DFT results

[PBE] O4VW (No. 65): V/N = 11 Å³/atom
[PBEsol] Ge2HfN4 (No. 6): V/N = 14 Å³/atom
[PBE+U] F2O9Sr2V4 (No. 12): V/N = 12 Å³/atom
[LDA] GaP (P-6m2): V/N = 17 Å³/atom [observed: GaP (F-43m): volume = 20.24 Å³/atom (diffraction)]
[PBE+D3(BJ)] tungsten disulfide (No. 194), under uniaxial strain of +2.4% in the [11-20] direction: V/N = 18 Å³/atom [observed: unstrained WS2 (P63/mmc): volume = 17.68 Å³/atom (diffraction)]
[r2SCAN] KSn2I5 (I4/mcm): V/N = 40 Å³/atom
[PBE] delta-tantalum nitride: V/N = 11 Å³/atom [observed: TaN (P6/mmm): volume = 11.31 Å³/atom (diffraction)]
[PET-MAD-S 1.6 (machine-learned potential)] ordered Mg0.5Zn0.5Te (No. 115), (001) biaxial strain, ε = +3%: V/N = 32 Å³/atom